Relaxed structures from a DFT study of Fe on Zr's site in ZrO2 (P42/nmc)

They can include metastable forms and reference structures, such as a clean host or a free molecule. Learned potentials proposed many of the starting structures, and made any amorphous part.

A periodic cell (FeO40Zr19, charge -3, atomic moments summing to 1.1 μB), relaxed in r2SCAN:
60
Lattice="3.6008 7.2017 -5.2272 3.6008 7.2017 5.2272 7.2017 -3.6008 -5.2272" pbc="T T T"
O 9.903 2.672 -8.129
O 8.134 4.505 -7.563
Zr 9.992 4.523 -6.553
Zr 6.356 4.5 -6.52
O 6.355 2.706 -5.543
O 9.847 2.692 -5.544
O 6.318 6.312 -5.503
O 9.862 6.343 -5.548
O 13.506 9.872 -5.508
O 8.081 8.124 -4.976
O 8.115 0.884 -4.924
O 4.525 4.49 -4.932
O 8.086 4.515 -4.923
O 11.67 8.103 -4.942
Zr 11.715 6.285 -3.95
Zr 8.124 -0.936 -3.913
Zr 4.468 2.679 -3.935
Zr 8.105 2.698 -3.922
Zr 4.519 6.303 -3.896
Zr 8.088 6.334 -3.912
Zr 8.096 9.893 -3.893
Zr 11.709 9.899 -3.923
O 6.314 -0.878 -2.914
O 2.68 2.678 -2.868
O 6.288 2.686 -2.922
O 9.919 2.715 -2.92
O 6.301 6.093 -2.937
O 9.897 6.272 -2.914
O 9.913 9.934 -2.903
O 6.307 10.106 -2.938
O 4.516 8.095 -2.397
O 8.108 8.107 -2.409
O 4.491 0.914 -2.343
O 8.099 0.955 -2.301
O 8.111 4.448 -2.301
O 4.463 4.463 -2.296
O 11.68 8.097 -2.336
O 8.147 11.74 -2.298
Zr 2.705 0.897 -1.308
Zr 6.305 0.95 -1.326
Zr 9.906 4.448 -1.324
Zr 2.654 4.499 -1.291
Zr 6.283 4.589 -1.287
Fe 6.305 8.102 -1.323
Zr 9.819 8.078 -1.329
Zr 6.328 11.613 -1.288
O 2.687 2.686 -0.275
O 6.296 2.727 -0.282
O 9.94 6.257 -0.32
O 6.302 6.307 -0.214
O 6.296 9.896 -0.213
O 0.919 0.873 0.255
O 4.476 4.509 0.298
O 8.129 4.493 0.285
O 4.287 8.102 0.323
O 8.305 8.097 0.315
Zr 4.539 6.318 1.297
Zr 8.097 6.312 1.274
O 6.327 6.319 2.358
O 4.518 8.085 2.888

A periodic cell (FeO40Zr19, charge +1, atomic moments summing to 2.9 μB), relaxed in r2SCAN with forces of up to 0.16 eV/Å left:
60
Lattice="3.6008 7.2017 -5.2272 3.6008 7.2017 5.2272 7.2017 -3.6008 -5.2272" pbc="T T T"
O 9.94 2.782 -8.1
O 8.088 4.445 -7.599
Zr 6.325 4.464 -6.603
Zr 9.903 4.51 -6.432
O 9.874 2.613 -5.475
O 6.359 2.772 -5.475
O 6.256 6.2 -5.512
O 13.482 9.918 -5.471
O 9.832 6.394 -5.434
O 8.042 0.88 -4.982
O 8.194 4.512 -4.956
O 11.87 8.021 -5.004
O 7.98 8.126 -4.838
Zr 8.115 2.689 -3.953
Zr 4.46 6.192 -3.99
Zr 8.145 10.006 -3.984
Zr 8.1 -0.902 -3.913
Zr 4.566 2.636 -3.893
Zr 8.131 6.305 -3.894
Zr 11.648 6.293 -3.874
Zr 11.717 9.885 -3.925
O 2.709 2.645 -2.996
O 6.342 9.981 -2.967
O 6.266 6.386 -2.891
O 9.877 9.801 -2.879
O 6.339 -1.021 -2.804
O 9.878 2.623 -2.828
O 6.34 2.791 -2.832
O 9.896 6.414 -2.806
O 8.075 0.861 -2.388
O 4.515 4.524 -2.414
O 8.128 4.573 -2.371
O 11.743 8.144 -2.39
O 8.132 11.705 -2.397
O 4.54 0.9 -2.253
O 8.02 8.025 -2.135
O 4.599 8.17 -2.128
Fe 6.307 8.022 -1.594
Zr 2.706 4.528 -1.39
Zr 6.303 11.588 -1.359
Zr 6.346 0.904 -1.295
Zr 6.321 4.534 -1.337
Zr 9.883 4.47 -1.288
Zr 2.715 0.881 -1.241
Zr 9.921 8.077 -1.215
O 6.341 9.462 -0.509
O 6.297 6.678 -0.433
O 6.351 2.666 -0.253
O 2.773 2.775 -0.346
O 9.989 6.196 -0.217
O 4.733 4.606 0.217
O 7.962 4.559 0.244
O 7.884 11.581 0.212
O 1.031 0.869 0.382
O 4.107 8.12 0.463
O 8.524 8.067 0.457
Zr 8.185 6.295 1.36
Zr 4.46 6.351 1.357
O 6.325 6.355 2.27
O 4.49 8.091 2.976

A periodic cell (FeO96Zr47, charge -2, atomic moments summing to 3.9 μB), relaxed in r2SCAN:
144
Lattice="0 -7.2017 10.4544 7.2017 -10.8025 0 7.2017 10.8025 0" pbc="T T T"
O 0.892 0.898 0.238
O 4.51 0.898 0.238
O 4.498 -6.295 0.277
O 8.093 -6.31 0.277
O 4.51 -2.693 0.272
O 8.112 -2.705 0.286
O 11.694 -2.705 0.287
O 8.116 0.9 0.276
O 11.69 0.901 0.276
O 4.51 4.491 0.278
O 8.104 4.508 0.278
O 8.093 8.113 0.273
Zr 8.119 -8.133 1.321
Zr 4.497 -4.486 1.307
Zr 8.11 -4.518 1.315
Zr 11.697 -4.518 1.316
Zr 0.918 -0.874 1.317
Zr 4.486 -0.874 1.32
Zr 8.104 -0.896 1.315
Zr 11.703 -0.894 1.315
Zr 4.484 2.67 1.318
Zr 8.101 2.702 1.308
Zr 11.703 2.703 1.308
Zr 8.107 6.317 1.307
O 6.307 -8.085 2.326
O 9.906 -7.926 2.291
O 2.7 -4.534 2.316
O 6.302 -4.501 2.325
O 9.904 -4.468 2.33
O 2.698 -1.075 2.288
O 6.296 -0.917 2.328
O 9.904 -0.889 2.333
O 13.515 -0.906 2.328
O 6.292 2.707 2.327
O 9.902 2.69 2.321
O 6.303 6.302 2.325
O 8.126 -9.883 2.837
O 4.478 0.881 2.837
O 4.498 -6.305 2.884
O 8.086 -6.259 2.909
O 0.886 -2.74 2.907
O 4.517 -2.743 2.907
O 8.107 -2.698 2.894
O 11.702 -2.695 2.892
O 8.091 0.898 2.889
O 11.714 0.899 2.889
O 4.517 4.542 2.91
O 8.103 4.493 2.884
Zr 6.37 -9.904 3.894
Zr 9.901 -6.395 3.937
Zr 2.701 -6.265 3.922
Zr 6.292 -6.297 3.913
Zr 6.309 -2.705 3.916
Zr 9.903 -2.739 3.932
Zr 13.498 -2.706 3.916
Zr 2.703 -2.606 3.935
Fe 2.701 0.899 3.914
Zr 6.234 0.899 3.894
Zr 9.902 0.898 3.915
Zr 6.311 4.506 3.913
O 6.228 -11.721 4.925
O 6.233 -8.086 4.925
O 2.7 -4.463 4.943
O 6.37 -0.917 4.927
O 9.905 -0.918 4.933
O 6.377 2.718 4.924
O 9.901 2.718 4.925
O 9.885 -8.142 5
O 6.301 -4.502 4.954
O 9.904 -4.54 4.953
O 13.505 -4.501 4.955
O 2.72 -0.861 4.999
O 4.446 -9.903 5.519
O 7.906 -9.906 5.54
O 4.471 -6.28 5.498
O 8.079 -6.32 5.507
O 11.72 -6.325 5.505
O 0.883 -2.676 5.503
O 4.526 -2.682 5.506
O 8.133 -2.722 5.511
O 11.674 -2.723 5.511
O 4.699 0.903 5.541
O 8.159 0.898 5.519
O 8.131 4.524 5.499
Zr 8.122 -11.677 6.522
Zr 4.508 -8.1 6.508
Zr 8.127 -8.127 6.518
Zr 11.681 -8.128 6.52
Zr 0.902 -4.482 6.522
Zr 4.501 -4.485 6.522
Zr 8.107 -4.518 6.529
Zr 11.697 -4.52 6.529
Zr 4.478 -0.876 6.521
Zr 8.099 -0.901 6.519
Zr 11.706 -0.9 6.517
Zr 8.096 2.702 6.508
O 2.702 -8.097 7.548
O 6.303 -11.711 7.554
O 9.9 -11.703 7.594
O 6.302 -8.096 7.552
O 9.904 -8.102 7.594
O 2.701 -4.504 7.556
O 6.302 -4.5 7.555
O 9.903 -4.499 7.565
O 13.503 -4.5 7.554
O 6.301 -0.907 7.555
O 9.902 -0.903 7.558
O 6.3 2.708 7.552
O 8.106 -13.52 8.122
O 4.505 -9.901 8.118
O 8.114 -9.903 8.128
O 0.896 -6.295 8.098
O 4.505 -6.296 8.098
O 8.108 -6.289 8.119
O 11.696 -6.289 8.119
O 4.496 -2.716 8.123
O 8.103 -2.708 8.122
O 11.702 -2.708 8.122
O 4.488 0.9 8.128
O 8.099 0.903 8.119
Zr 6.302 -13.504 9.146
Zr 2.701 -9.894 9.138
Zr 6.302 -9.9 9.144
Zr 2.7 -6.307 9.113
Zr 6.302 -6.305 9.133
Zr 13.502 -6.304 9.132
Zr 6.301 -2.701 9.146
Zr 9.903 -2.692 9.145
Zr 6.3 0.902 9.143
Zr 9.902 -9.907 9.175
Zr 9.902 -6.301 9.155
Zr 2.7 -2.712 9.156
O 6.282 -15.31 10.166
O 6.304 -11.701 10.166
O 9.903 -11.718 10.189
O 2.703 -8.088 10.158
O 6.325 -8.099 10.167
O 9.903 -8.1 10.188
O 13.479 -8.099 10.166
O 2.699 -4.522 10.165
O 6.324 -4.507 10.165
O 9.903 -4.495 10.17
O 6.299 -0.898 10.167
O 9.901 -0.887 10.166

A periodic cell (FeO96Zr47, atomic moments summing to 3.8 μB), relaxed in r2SCAN:
144
Lattice="0 -7.2017 10.4544 7.2017 -10.8025 0 7.2017 10.8025 0" pbc="T T T"
O 4.496 -6.315 0.272
O 8.091 -6.276 0.253
O 4.49 -2.701 0.274
O 8.087 -2.692 0.288
O 11.716 -2.69 0.286
O 0.909 0.914 0.317
O 4.494 0.912 0.314
O 8.088 0.895 0.263
O 11.713 0.893 0.263
O 4.51 4.526 0.254
O 8.106 4.489 0.272
O 8.113 8.1 0.275
Zr 8.094 -8.063 1.294
Zr 4.481 -4.52 1.291
Zr 8.096 -4.492 1.316
Zr 11.708 -4.492 1.316
Zr 0.885 -0.911 1.292
Zr 4.515 -0.909 1.296
Zr 8.096 -0.89 1.319
Zr 11.71 -0.89 1.323
Zr 4.511 2.74 1.291
Zr 8.105 2.68 1.31
Zr 11.699 2.681 1.31
Zr 8.122 6.282 1.295
O 9.904 -7.856 2.219
O 6.302 -8.134 2.346
O 2.701 -4.503 2.336
O 9.903 -4.5 2.336
O 6.268 -4.444 2.334
O 9.902 -0.907 2.316
O 6.279 -0.814 2.346
O 13.528 -0.808 2.349
O 6.301 2.665 2.347
O 9.902 2.723 2.333
O 6.334 6.359 2.333
O 2.698 -0.72 2.382
O 4.504 -6.295 2.879
O 8.055 -6.257 2.878
O 8.087 -2.682 2.889
O 11.719 -2.68 2.887
O 0.932 -2.614 2.881
O 4.465 -2.611 2.881
O 8.122 0.906 2.886
O 11.684 0.907 2.886
O 4.55 4.547 2.878
O 8.098 4.509 2.879
O 8.188 -9.78 2.997
O 4.418 1.004 2.991
Fe 2.702 0.816 3.675
Zr 9.905 -6.418 3.884
Zr 2.701 -6.271 3.942
Zr 6.28 -6.309 3.899
Zr 6.291 -2.73 3.907
Zr 9.902 -2.745 3.934
Zr 13.51 -2.728 3.909
Zr 9.903 0.893 3.919
Zr 6.323 4.493 3.901
Zr 6.301 -9.906 3.97
Zr 2.699 -2.605 3.974
Zr 6.303 0.893 3.97
O 9.915 -8.462 4.74
O 6.209 -11.764 4.933
O 9.908 -4.556 4.915
O 2.695 -4.445 4.932
O 6.406 -0.967 4.93
O 9.905 -0.91 4.941
O 6.23 -8.048 4.964
O 6.33 -4.531 4.961
O 13.479 -4.53 4.96
O 2.701 -0.741 4.954
O 9.903 2.694 4.954
O 6.372 2.751 4.96
O 4.512 -9.907 5.505
O 8.23 -6.404 5.473
O 11.582 -6.401 5.473
O 4.432 -6.277 5.511
O 8.164 -2.755 5.506
O 11.652 -2.75 5.505
O 0.909 -2.677 5.489
O 4.49 -2.679 5.488
O 8.093 0.896 5.506
O 8.164 4.523 5.511
O 7.769 -9.932 5.606
O 4.841 0.863 5.607
Zr 8.087 -11.691 6.545
Zr 8.05 -8.168 6.545
Zr 11.745 -8.171 6.535
Zr 4.485 -8.101 6.526
Zr 8.123 -4.568 6.503
Zr 11.679 -4.566 6.501
Zr 0.9 -4.487 6.544
Zr 4.495 -4.488 6.545
Zr 4.505 -0.891 6.548
Zr 8.104 -0.935 6.514
Zr 11.698 -0.933 6.514
Zr 8.109 2.701 6.527
O 9.9 -8.135 7.47
O 6.313 -4.521 7.549
O 13.486 -4.521 7.55
O 6.285 -11.723 7.574
O 9.897 -11.72 7.572
O 2.697 -8.099 7.582
O 6.279 -8.101 7.591
O 2.697 -4.485 7.553
O 9.901 -4.539 7.556
O 6.313 -0.921 7.572
O 9.902 -0.907 7.562
O 6.317 2.701 7.587
O 8.089 -13.52 8.106
O 4.494 -9.904 8.113
O 8.1 -9.909 8.144
O 0.902 -6.288 8.133
O 4.493 -6.286 8.133
O 8.094 -6.324 8.103
O 11.706 -6.322 8.104
O 4.505 -2.716 8.107
O 8.11 -2.722 8.106
O 11.69 -2.72 8.106
O 4.495 0.889 8.143
O 8.105 0.895 8.113
Zr 6.286 -13.501 9.137
Zr 2.698 -9.908 9.134
Zr 6.3 -6.301 9.148
Zr 9.9 -6.304 9.121
Zr 13.498 -6.3 9.147
Zr 2.694 -2.694 9.14
Zr 6.31 -2.697 9.134
Zr 9.9 -2.712 9.137
Zr 6.283 -9.904 9.154
Zr 9.898 -9.909 9.163
Zr 2.696 -6.308 9.164
Zr 6.313 0.894 9.151
O 9.899 -8.098 10.147
O 2.7 -4.497 10.143
O 6.307 -15.302 10.176
O 6.278 -11.704 10.179
O 9.901 -11.695 10.191
O 2.699 -8.112 10.209
O 6.27 -8.104 10.196
O 13.538 -8.105 10.194
O 6.292 -4.498 10.175
O 9.903 -4.521 10.169
O 6.32 -0.902 10.179
O 9.904 -0.909 10.173

A periodic cell (FeO96Zr47, charge +2, atomic moments summing to 1.8 μB), relaxed in r2SCAN:
144
Lattice="0 -7.2017 10.4544 7.2017 -10.8025 0 7.2017 10.8025 0" pbc="T T T"
O 8.106 -6.26 0.214
O 4.5 -2.746 0.227
O 4.502 4.544 0.213
O 8.103 8.061 0.225
O 4.522 -6.339 0.283
O 8.072 -2.674 0.293
O 11.732 -2.672 0.292
O 8.078 0.897 0.271
O 11.728 0.897 0.269
O 8.082 4.465 0.282
O 0.975 0.903 0.388
O 4.435 0.901 0.386
Zr 8.138 -8.015 1.26
Zr 4.519 -4.531 1.295
Zr 8.083 -4.481 1.281
Zr 11.724 -4.479 1.283
Zr 0.935 -0.978 1.266
Zr 4.465 -0.981 1.268
Zr 8.057 -0.877 1.337
Zr 11.744 -0.876 1.337
Zr 8.066 2.666 1.338
Zr 11.739 2.666 1.342
Zr 4.471 2.788 1.252
Zr 8.088 6.271 1.296
O 9.908 -7.791 2.236
O 2.699 -1.214 2.249
O 6.306 -4.505 2.342
O 9.9 -4.512 2.339
O 9.902 -0.9 2.319
O 9.902 2.701 2.338
O 6.3 6.302 2.339
O 6.4 -8.281 2.389
O 2.706 -4.498 2.359
O 6.203 -0.726 2.399
O 13.601 -0.733 2.4
O 6.206 2.532 2.392
O 4.535 -6.364 2.886
O 8.046 -6.262 2.856
O 0.844 -2.758 2.854
O 4.56 -2.754 2.852
O 8.071 -2.637 2.884
O 11.731 -2.641 2.882
O 8.122 0.9 2.891
O 11.682 0.899 2.891
O 8.074 4.447 2.884
O 4.56 4.55 2.856
O 8.487 -9.898 3.034
O 4.118 0.89 3.034
Zr 9.906 -6.245 3.818
Zr 2.701 -2.769 3.82
Zr 2.703 -6.336 3.944
Zr 6.301 -6.285 3.925
Zr 6.304 -2.722 3.921
Zr 9.901 -2.674 3.932
Zr 13.497 -2.72 3.918
Fe 2.702 0.898 3.945
Zr 9.902 0.9 3.893
Zr 6.309 4.513 3.922
Zr 6.252 -9.901 4.031
Zr 6.351 0.898 4.031
O 9.909 -8.464 4.827
O 2.696 -0.536 4.838
O 2.697 -4.522 4.921
O 9.908 -4.487 4.917
O 6.256 -11.78 4.995
O 6.247 -8.026 4.995
O 6.302 -4.503 4.983
O 13.506 -4.504 4.979
O 6.357 -0.979 4.995
O 9.901 -0.873 4.969
O 9.907 2.665 4.974
O 6.349 2.775 4.996
O 4.354 -2.624 5.449
O 4.579 -9.905 5.481
O 8.249 -6.382 5.462
O 11.553 -6.383 5.463
O 4.442 -6.276 5.524
O 8.162 -2.733 5.506
O 11.651 -2.73 5.506
O 1.053 -2.624 5.452
O 8.026 0.9 5.481
O 8.157 4.523 5.523
O 7.788 -9.898 5.601
O 4.815 0.897 5.6
Zr 4.487 -8.085 6.54
Zr 0.919 -4.458 6.524
Zr 4.48 -4.46 6.53
Zr 8.123 -4.539 6.53
Zr 11.682 -4.542 6.523
Zr 8.119 -0.927 6.53
Zr 11.692 -0.928 6.534
Zr 8.117 2.719 6.545
Zr 8.018 -11.681 6.575
Zr 8.019 -8.125 6.589
Zr 11.787 -8.129 6.583
Zr 4.586 -0.881 6.581
O 9.901 -11.689 7.467
O 9.905 -8.144 7.468
O 2.697 -4.451 7.547
O 6.261 -11.718 7.617
O 2.703 -8.081 7.571
O 6.264 -8.086 7.63
O 9.906 -4.564 7.568
O 6.306 -4.503 7.559
O 13.498 -4.506 7.559
O 6.345 -0.925 7.619
O 9.903 -0.906 7.578
O 6.339 2.71 7.627
O 8.078 -13.486 8.075
O 4.491 -9.903 8.084
O 8.086 -9.905 8.146
O 8.085 -6.328 8.11
O 11.722 -6.329 8.109
O 4.52 -2.685 8.075
O 8.126 -2.741 8.108
O 11.683 -2.732 8.109
O 4.521 0.887 8.145
O 8.116 0.897 8.083
O 0.907 -6.277 8.157
O 4.491 -6.262 8.157
Zr 6.281 -13.516 9.142
Zr 2.703 -9.943 9.12
Zr 9.906 -9.873 9.136
Zr 9.903 -6.296 9.14
Zr 2.698 -2.672 9.091
Zr 6.321 -2.709 9.142
Zr 6.274 -9.904 9.168
Zr 2.699 -6.308 9.18
Zr 6.296 -6.301 9.171
Zr 13.505 -6.298 9.17
Zr 9.902 -2.73 9.168
Zr 6.337 0.901 9.17
O 9.902 -11.671 10.141
O 2.704 -4.464 10.134
O 6.336 -15.304 10.206
O 6.291 -11.712 10.2
O 2.704 -8.132 10.154
O 6.26 -8.104 10.225
O 9.904 -8.091 10.154
O 13.549 -8.101 10.224
O 6.269 -4.501 10.204
O 9.904 -4.529 10.197
O 6.314 -0.907 10.201
O 9.902 -0.938 10.194

A periodic cell (FeO96Zr47, charge +4), relaxed in r2SCAN:
144
Lattice="0 -7.2017 10.4544 7.2017 -10.8025 0 7.2017 10.8025 0" pbc="T T T"
O 8.108 -6.26 0.238
O 4.502 -2.708 0.237
O 8.056 -2.656 0.204
O 11.721 0.899 0.25
O 4.441 4.553 0.241
O 4.511 -6.297 0.278
O 11.72 -2.67 0.278
O 4.486 0.939 0.339
O 8.067 0.922 0.28
O 8.102 4.488 0.276
O 8.091 8.074 0.254
O 0.908 0.937 0.367
Zr 8.15 -7.987 1.306
Zr 4.514 -4.489 1.293
Zr 8.053 -4.454 1.27
Zr 11.754 -4.454 1.304
Zr 0.833 -0.93 1.27
Zr 4.566 -0.908 1.27
Zr 8.066 -0.871 1.293
Zr 11.682 -0.896 1.294
Zr 8.03 2.681 1.346
Zr 11.707 2.701 1.317
Zr 4.428 2.806 1.312
Zr 8.097 6.285 1.304
O 9.894 -4.51 2.332
O 2.712 -1.024 2.25
O 9.878 -0.875 2.333
O 9.873 2.715 2.348
O 6.383 -8.255 2.413
O 9.893 -7.887 2.408
O 2.703 -4.553 2.384
O 6.278 -4.476 2.351
O 6.286 -0.827 2.39
O 13.475 -0.824 2.398
O 6.184 2.565 2.414
O 6.329 6.389 2.379
O 8.09 -2.683 2.842
O 4.562 4.593 2.827
O 4.55 -6.409 2.904
O 8.043 -6.231 2.857
O 0.91 -2.683 2.888
O 4.51 -2.718 2.863
O 11.713 -2.658 2.896
O 8.073 0.928 2.9
O 11.642 0.932 2.863
O 8.053 4.449 2.886
O 8.298 -10.123 2.977
O 4.272 0.725 2.979
Fe 2.668 0.286 3.548
Zr 9.913 -6.1 3.792
Zr 6.179 -9.893 3.897
Zr 2.697 -6.394 3.908
Zr 2.72 -2.904 3.885
Zr 6.304 -2.735 3.918
Zr 13.523 -2.693 3.946
Zr 9.888 -2.615 3.885
Zr 9.836 0.899 3.892
Zr 6.294 4.492 3.933
Zr 6.312 -6.346 3.965
Zr 6.26 0.906 4.017
O 9.759 -9.215 4.755
O 2.715 -0.879 4.766
O 10.009 -4.367 4.944
O 6.662 -11.577 4.995
O 2.788 -4.619 4.977
O 13.433 -4.551 4.994
O 6.346 -4.539 4.978
O 6.295 -0.954 4.991
O 9.9 -0.867 4.991
O 9.921 2.647 4.998
O 6.31 2.761 5.035
O 6.49 -8.174 5.075
O 11.447 -6.433 5.435
O 4.609 -9.931 5.455
O 8.686 -9.536 5.486
O 4.593 -6.372 5.529
O 8.34 -6.332 5.465
O 0.994 -2.776 5.495
O 4.426 -2.703 5.488
O 8.107 -2.697 5.476
O 11.875 -2.609 5.509
O 8.025 0.899 5.486
O 8.143 4.487 5.509
O 4.715 0.912 5.612
Zr 8.111 -4.463 6.534
Zr 11.695 -4.508 6.51
Zr 8.1 -0.902 6.537
Zr 8.043 -11.847 6.645
Zr 4.459 -8.145 6.557
Zr 11.822 -8.108 6.631
Zr 0.905 -4.56 6.579
Zr 4.489 -4.525 6.568
Zr 4.595 -0.918 6.566
Zr 11.65 -0.891 6.595
Zr 8.114 2.691 6.559
Zr 7.979 -7.899 6.767
O 9.926 -11.685 7.467
O 9.917 -8.069 7.474
O 6.25 -11.723 7.624
O 2.703 -8.081 7.595
O 9.898 -4.572 7.56
O 6.316 -4.519 7.586
O 13.511 -4.462 7.597
O 2.683 -4.419 7.596
O 6.338 -0.895 7.63
O 9.882 -0.913 7.599
O 6.191 -8.036 7.704
O 6.359 2.713 7.667
O 8.038 -9.875 7.977
O 8.082 -13.411 8.099
O 4.472 -9.915 8.088
O 11.764 -6.283 8.087
O 4.534 -2.688 8.101
O 8.114 -2.738 8.093
O 11.656 -2.741 8.104
O 8.113 0.903 8.099
O 0.907 -6.258 8.151
O 8.067 -6.315 8.155
O 4.453 -6.2 8.159
O 4.512 0.928 8.159
Zr 9.873 -9.867 9.087
Zr 9.955 -6.266 9.13
Zr 2.729 -2.664 9.137
Zr 6.248 -13.506 9.152
Zr 2.681 -9.903 9.166
Zr 6.267 -9.895 9.164
Zr 2.685 -6.287 9.205
Zr 13.521 -6.265 9.21
Zr 6.23 -6.247 9.221
Zr 6.324 -2.694 9.151
Zr 9.884 -2.704 9.186
Zr 6.324 0.9 9.179
O 9.872 -11.64 10.127
O 9.898 -8.084 10.139
O 6.3 -15.273 10.236
O 6.294 -11.694 10.204
O 2.676 -8.1 10.183
O 6.254 -8.084 10.238
O 13.549 -8.093 10.239
O 2.686 -4.465 10.222
O 6.27 -4.451 10.242
O 9.933 -4.509 10.203
O 6.29 -0.911 10.23
O 9.896 -0.905 10.213

A periodic cell (FeO96Zr47, charge -4, atomic moments summing to 2.2 μB), relaxed in r2SCAN:
144
Lattice="0 -7.2017 10.4544 7.2017 -10.8025 0 7.2017 10.8025 0" pbc="T T T"
O 4.531 0.846 0.169
O 0.964 0.873 0.176
O 8.114 8.062 0.24
O 8.094 -6.354 0.264
O 4.538 -6.307 0.28
O 4.552 -2.702 0.266
O 8.148 -2.715 0.301
O 11.684 -2.73 0.284
O 8.148 0.901 0.276
O 11.692 0.878 0.281
O 4.547 4.481 0.273
O 8.109 4.494 0.265
Zr 8.128 -4.553 1.31
Zr 4.515 -4.493 1.305
Zr 11.706 -4.548 1.344
Zr 0.915 -0.912 1.277
Zr 4.49 -0.878 1.335
Zr 8.125 -0.913 1.326
Zr 11.703 -0.926 1.323
Zr 4.567 2.602 1.262
Zr 8.145 2.696 1.317
Zr 11.734 2.683 1.31
Zr 8.131 6.295 1.315
Zr 8.128 -8.181 1.36
O 9.987 -7.853 2.212
O 13.497 -1.155 2.232
O 2.728 -4.568 2.293
O 9.915 -4.476 2.348
O 6.301 -4.442 2.309
O 2.708 -1.09 2.256
O 6.314 -0.968 2.32
O 9.937 2.67 2.319
O 6.336 2.775 2.306
O 6.332 6.308 2.316
O 6.306 -8.033 2.37
O 9.92 -0.864 2.352
O 7.96 -10.117 2.72
O 4.574 0.921 2.721
O 4.521 -6.275 2.893
O 8.086 -6.127 2.868
O 0.935 -2.773 2.91
O 11.676 -2.753 2.91
O 4.508 -2.719 2.917
O 8.138 -2.691 2.902
O 8.093 0.908 2.887
O 11.762 0.883 2.877
O 8.14 4.511 2.876
O 4.543 4.589 2.927
Fe 9.201 -9.066 3.706
Zr 9.885 -6.429 3.901
Zr 6.332 -6.294 3.899
Zr 2.729 -6.199 3.932
Zr 6.322 -2.695 3.905
Zr 13.515 -2.673 3.889
Zr 2.712 -2.504 3.942
Zr 6.218 0.91 3.87
Zr 9.923 0.892 3.923
Zr 6.328 4.524 3.905
Zr 6.361 -9.802 3.968
Zr 9.912 -2.784 3.955
O 6.125 -11.687 4.857
O 6.304 -4.505 4.943
O 13.527 -4.491 4.947
O 2.687 -4.368 4.932
O 6.449 -0.893 4.899
O 9.916 -0.94 4.928
O 6.463 2.72 4.888
O 9.915 2.745 4.9
O 6.095 -8.029 4.98
O 9.888 -4.579 4.988
O 2.714 -0.908 5.144
O 9.98 -8.102 5.162
O 4.406 -9.885 5.527
O 8.038 -6.342 5.494
O 11.819 -6.331 5.522
O 4.393 -6.223 5.507
O 8.133 -2.738 5.519
O 11.672 -2.746 5.524
O 0.792 -2.627 5.503
O 4.619 -2.644 5.504
O 8.244 0.903 5.521
O 8.179 4.562 5.482
O 7.833 -9.919 5.626
O 4.805 0.917 5.571
Zr 4.503 -8.057 6.507
Zr 8.137 -4.532 6.525
Zr 11.727 -4.537 6.526
Zr 0.917 -4.444 6.494
Zr 4.525 -4.442 6.515
Zr 8.12 -0.897 6.498
Zr 11.74 -0.903 6.49
Zr 4.478 -0.839 6.512
Zr 8.117 2.725 6.46
Zr 8.205 -11.673 6.572
Zr 8.162 -8.117 6.552
Zr 11.69 -8.128 6.552
O 6.319 -11.718 7.539
O 2.691 -8.092 7.545
O 2.717 -4.492 7.535
O 6.323 -4.508 7.547
O 9.926 -0.916 7.548
O 6.346 2.718 7.535
O 6.32 -8.1 7.563
O 9.928 -4.514 7.575
O 13.529 -4.479 7.563
O 6.32 -0.925 7.551
O 9.954 -11.666 7.681
O 9.92 -8.109 7.666
O 8.147 -13.5 8.115
O 4.521 -9.898 8.111
O 0.91 -6.271 8.057
O 4.524 -6.318 8.071
O 8.134 -6.302 8.11
O 11.721 -6.3 8.127
O 4.512 -2.731 8.12
O 8.126 -2.724 8.12
O 11.728 -2.714 8.129
O 4.521 0.922 8.139
O 8.118 0.872 8.1
O 8.139 -9.916 8.163
Zr 2.718 -9.922 9.118
Zr 6.312 -9.91 9.142
Zr 2.701 -6.332 9.092
Zr 6.309 -6.339 9.113
Zr 13.545 -6.321 9.112
Zr 6.318 -2.712 9.14
Zr 9.931 -2.706 9.128
Zr 6.338 0.877 9.133
Zr 6.335 -13.53 9.151
Zr 9.93 -9.933 9.218
Zr 9.926 -6.321 9.18
Zr 2.732 -2.742 9.182
O 2.717 -8.126 10.136
O 13.512 -8.109 10.132
O 2.77 -4.547 10.136
O 6.276 -15.346 10.18
O 9.907 -11.755 10.235
O 6.339 -11.717 10.153
O 6.383 -8.111 10.164
O 9.911 -8.112 10.22
O 6.319 -4.536 10.151
O 9.927 -4.496 10.174
O 6.305 -0.91 10.156
O 9.941 -0.907 10.155
